DFT results

[HSE06@PBE] RbBe2BO3F2 [R32]: calculated minimum direct energy gap = 7.930 eV [expt.: optical gap 8.18 eV (UV absorption edge)]
[PBEsol0] rock-salt TlBr [Fm-3m]: calculated minimum direct energy gap = 3.117 eV [expt.: TlBr (Pm-3m): smallest direct gap 3.05 eV (optical)]